First-principles data

When cubic Br6Cs2Sn is calculated with vdW-DF2, the volume is 39 Å³ per atom.
We ran r²SCAN0 on Cs2F6Hf (#164) and found that its highest phonon at Γ with LO-TO splitting is 595 cm⁻¹.
We ran LDA on α-Mn3O4 and found that its bulk modulus is 227 GPa. In experiments on Mn3O4 (I41/amd), the bulk modulus is 137 GPa (hausmannite, powder, isothermal, K' assumed 4, diamond anvil cell XRD).
We ran vdW-DF-cx on MnSiO3 (P21/c) and found that its bulk modulus is 84 GPa. In the lab, it shows a bulk modulus of 102 GPa (clinopyroxene P21/c).
We ran r²SCAN on rock-salt LaSb and found that its formation energy is -1.5 eV per atom. Experimentally, LaSb (Fm-3m) has a formation enthalpy of -261.1 kJ/mol, or -1.353 eV/atom (300 K, direct-reaction isoperibol calorimetry).
We ran HSE06 on B2 LuIr (Pm-3m) and found that its volume is 19 Å³ per atom. Experiment gives it a volume of 18.50 Å³/atom (diffraction).
When diaspore (AlHO2) (using the r²SCAN-relaxed structure) is calculated with RPA, the bulk modulus is 145 GPa. As measured, it has a bulk modulus of 145.3 GPa (ultrasonics by Haussühl).
We ran r²SCAN+D4 on face-centered cubic Ir and found that its elastic constant C33 is 650 GPa, its elastic constant C44 is 285 GPa and its elastic constant C66 is 285 GPa. In the lab, Ir (Fm-3m) shows a C44 of 256 GPa (fcc, 298 K).